Calculated properties

r²SCAN predicts that CaNi6Zn6 (space group Immm) has a volume of 13.2 Å³ per atom. r²SCAN gives Ba2Pd3ZnGa4 (space group P-4m2) a volume of 21.5 Å³ per atom. r²SCAN+rVV10 gives LaYAsS (space group R3m) a volume of 24.9 Å³ per atom. r²SCAN gives Sc6Pd7Al16 (space group Fm-3m) a volume of 16.5 Å³ per atom. r²SCAN predicts that CaLaAgGe (space group F-43m) has a volume of 25.7 Å³ per atom. r²SCAN+U+rVV10 gives V2Cl3F (space group C2/m) a volume of 21.1 Å³ per atom. r²SCAN gives Zr3Pd4Cu2 (space group C2/m) a volume of 16.6 Å³ per atom. r²SCAN predicts that Sr4In2Ga (space group R-3m) has a volume of 37.1 Å³ per atom. r²SCAN gives Ba9Pt2Au4 (space group P-3c1) a volume of 42.4 Å³ per atom. r²SCAN predicts that Y3Mg3CuAg2 (space group P-62m) has a volume of 22.8 Å³ per atom. r²SCAN gives PaMnAsO (space group P4/nmm) a volume of 16.1 Å³ per atom. r²SCAN predicts that Sc6CO3N2 (space group C2/m) has a volume of 11.4 Å³ per atom. r²SCAN gives Sr3Ni4Ga4 (space group I-43m) a volume of 19.4 Å³ per atom. r²SCAN+rVV10 gives C12H13O9Rb (space group P-1) a volume of 9.1 Å³ per atom. r²SCAN predicts that Rb4AgF5 (space group I4) has a volume of 20.7 Å³ per atom. r²SCAN+rVV10 predicts that TiAsSe4 (space group C2/m) has a volume of 22.9 Å³ per atom. r²SCAN+U gives Co2FeF6 (space group C2/m) a volume of 11.7 Å³ per atom. r²SCAN+rVV10 gives RbAuSe (space group Cmcm) a volume of 31.3 Å³ per atom. When it is measured, the volume is 31.76 Å³/atom (diffraction). r²SCAN+rVV10 gives CsTlAs (space group C2/m) a volume of 37.2 Å³ per atom. r²SCAN gives BaPtTaO6 (space group P312) a volume of 15.6 Å³ per atom. r²SCAN predicts that La2Cu2O5 (space group Ima2) has a volume of 13.1 Å³ per atom. Measurements on La2Cu2O5 (Pbam) find a volume of 12.44 Å³/atom (10 K, diffraction). r²SCAN predicts that ZrTiCS (space group P-3m1) has a volume of 14.0 Å³ per atom. r²SCAN gives LaTiP2 (space group R-3m) a volume of 20.7 Å³ per atom. r²SCAN predicts that CaNb3S6 (space group P6322) has a volume of 21.0 Å³ per atom.